Simulation summary

Calculations on CNb (#63) with RPBE yield a near-Fermi-level density of states (DOS, window half-width ≈ 0.2 eV) of 0.372 states/eV per atom and a mean carrier speed at the Fermi energy of 5.390 10⁵ m/s.
With PET-MAD-S 1.6 (machine-learned potential), we obtain for clausthalite (PbSe) (-3% [001] uniaxial strain) an average volume per atom of 28.9 Å³/atom. Experiment gives unstrained PbSe (Fm-3m) a volume of 28.67 Å³/atom (298 K, diffraction).
Calculations on CHfNNb (#156) with SevenNet-l3i5 (machine-learned potential) yield a Hill-averaged shear modulus GH of 133.7 GPa, an aggregate Young's modulus Y (VRH) of 348.6 GPa, an elastic tensor component C11 of 470.7 GPa, an elastic tensor component C12 of 206.1 GPa, an elastic tensor component C13 of 195.7 GPa and an elastic tensor component C33 of 521.7 GPa.
With PBEsol, we obtain for WSi (Pm-3m) (remark: doubtful) a mean carrier speed at the Fermi energy of 4.617 10⁵ m/s.